When SnSi5C6 (P3m1) (under 6 GPa) is calculated with PW91, the directionally averaged hole effective mass (harmonic mean) is 0.625 m0. When Ge2SiN4 (Cc) is calculated with GGA-PBE, the calculated band gap is 2.26 eV. When ScN (Fm-3m) is measured, the bulk modulus is 221 GPa (powder, synchrotron XRD in a diamond anvil cell to 53.9 GPa). When ScN (P63/mmc) is calculated with WC, the K0 is 200 GPa. Experimentally, C (diamond, Fd-3m) has a smallest direct gap of 7.02 eV (single crystal, 295 K, reflectance). When C (Cmcm) is calculated with GGA-PBEsol, the calculated Eg (direct) is 3.473 eV. When NbCo2 (Fd-3m) is calculated with GGA-PBEsol, the DOS at EF is 1.488 states/eV per atom. Measurements on unstrained ZnS (F-43m) find a highest zone-centre phonon of 276.9 cm⁻¹ (inelastic neutron scattering at room temperature). We ran GGA-PBE on 4H-ZnS (P6_3mc) (under biaxial strain of +3.6% in the (0001) plane) (remark: without LO-TO splitting) and found that its highest optical phonon frequency at Γ is 315 cm-1. We ran GGA-PBE on Y3LuO6 (R3) (+2.4% biaxial strain in the (0001) plane) and found that its me* is 0.48 m0. Measurements on AlAs (F-43m) find a volume of 22.67 Å³/atom (diffraction). We ran PET-OMAD-S+D3(BJ) (machine-learned potential) on wurtzite AlAs (P6_3mc) and found that its V/N is 22.2 A^3/atom. We ran r²SCAN0 on Pb2ZrTiO6 (Amm2) and found that its calculated band gap is 4.33 eV. We ran MACE-MPA-0 (machine-learned potential) on Co3Pd (C2/m) and found that its V/N is 12.2 A^3/atom. As measured, SrHg (Pm-3m) has a volume of 30.93 Å³/atom (diffraction). We ran PBEsol+D3(BJ) on SrHg (Pm-3m) and found that its V/N is 28.7 A^3/atom. We ran PET-MAD-S 1.6 (machine-learned potential) on HgZn4S5 (R3m) and found that its isotropic shear modulus μ (Hill approximation) is 27.90 GPa, its VRH-averaged elastic modulus E is 73.85 GPa, its Hill-averaged Poisson ratio is 0.324, its polycrystalline longitudinal elastic wave velocity vl is 4.635 km s⁻¹, its polycrystalline transverse sound velocity is 2.367 km s⁻¹ and its Debye temperature derived from elastic moduli is 287.3 K. When Pb3SnTi2O9 (P4mm) is calculated with GGA-PBE, the me* is 0.52 m0. When HfFeIn (P2_1/m) is calculated with GGA-PBE, the a-axis length is 6.918 angstrom, the lattice constant b is 3.509 angstrom, the c is 8.927 angstrom and the lattice parameter β (conventional cell) is 90.20 deg. When CoNi3SiPb3 (Pm) is calculated with MACE-MPA-0 (machine-learned potential) (remark: doubtful: it relaxed to a cell whose proportions differ from the given one's by over 8%), the V/N is 18.0 A^3/atom. When Ag4In (P-6m2) (+1.2% biaxial strain in the (0001) plane) is calculated with SevenNet-l3i5 (machine-learned potential), the strain energy is 1.456 meV/atom and the mean in-plane stress σ∥ (positive = tensile) is 0.967 GPa.